Calculated properties

Within DFT (PBEsol), hexagonal NiKBr3 (P6_3/mmc) (compare: mixture) is found to have a volume V from the PBE functional revised for solids (PBEsol) of 26.50 Å³/atom, an E_form at the PBEsol level of -0.892 eV/atom and a maximum local magnetic moment (PBEsol) of 1.30 Bohr magnetons. Within DFT (PBEsol), CsCo2As2 (I4/mmm) (compare: mixture) is found to have a volume V from the PBE functional revised for solids (PBEsol) of 20.62 Å³/atom and an E_form at the PBEsol level of -0.425 eV/atom. orthorhombic germanium(II) fluoride (P2_12_12_1) (compare: mixture) was studied in DFT (PBEsol), where its volume V from the PBE functional revised for solids (PBEsol) equals 16.34 Å³/atom and its E_form at the PBEsol level equals -2.065 eV/atom. Experimentally, it has a volume of 16.73 Å³/atom (diffraction) and a formation enthalpy of -157.3 kcal/mol (single crystal, 298 K, fluorine bomb calorimetry). Within DFT (PBEsol), orthorhombic tricobalt tetraoxide (Cmmm) (compare: structure) is found to have a volume V from the PBE functional revised for solids (PBEsol) of 9.08 Å³/atom, an E_form at the PBEsol level of -1.028 eV/atom and a maximum local magnetic moment (PBEsol) of 2.01 Bohr magnetons. When Co3O4 (Fd-3m) is measured, the volume is 9.37 Å³/atom (diffraction) and the formation enthalpy is -891 kJ/mol.